Computed values

TiCdO$_3$ (space group R3c, no. 161) | r²SCAN | volume 11.3 Å³ per atom [expt.: TiCdO3 (Pna21): volume = 11.03 Å³/atom (diffraction)]
MoTaTiScC$_4$ (space group P-6m2, no. 187) | r²SCAN | volume 10.9 Å³ per atom
LaYSnTe7 (space group Amm2) | optB86b-vdW | volume 31.6 Å³ per atom
MgIn4P4Te (space group R3m) | r²SCAN+rVV10 | volume 26.8 Å³ per atom